Simulation summary

InTbO3 in P63cm, hexagonal by rVV10 => lattice constant a 6.394 Å, lattice constant c 12.444 Å [experiment: a = 6.309, c = 12.307 Å (273 K, diffraction)]
orthorhombic Ca2Ge by r²SCAN0 => lattice constant a 7.683 Å, lattice constant b 4.832 Å, lattice constant c 9.013 Å [experiment: a = 7.734, b = 4.834, c = 9.069 Å (diffraction, on the paper's own axes)]
Au3Y in Pmmn, orthorhombic by DFT-PBE => lattice constant a 5.046 Å, lattice constant b 6.223 Å, lattice constant c 5.153 Å
CuLaOS in P4/nmm, tetragonal by optB88-vdW => lattice constant a 3.996 Å, lattice constant c 8.513 Å [experiment: a = 3.993, c = 8.553 Å (ZrCuSiAs type)]
Eu2ZnGe2OS6 in P-421m by HSEsol => lattice constant a 9.326 Å, lattice constant c 6.097 Å [experiment: a = 9.397, c = 6.159 Å (powder XRD)]
C15 Zn2Hf in Fd-3m, cubic by B3LYP => lattice constant a 7.424 Å [experiment: a = 7.32 Å (experimental value quoted from Drašner and Blažina)]
dwornikite (NiSO4·H2O) by RPBE => lattice constant a 6.885 Å, lattice constant b 7.950 Å, lattice constant c 7.654 Å, cell angle β 115.37 degrees [experiment: a = 6.829, b = 7.605, c = 7.463 Å (monoclinic kieserite type (alpha), single crystal, 293 K, C2/c setting, single-crystal XRD, on the paper's own axes)]
SnGa4Se7 in Pc, monoclinic by DFT-r2SCAN => lattice constant a 7.648 Å, lattice constant b 6.748 Å, lattice constant c 13.162 Å, cell angle β 106.48 degrees [experiment: a = 7.577, b = 6.666, c = 13.023 Å (293 K, X-ray diffraction, on the paper's own axes)]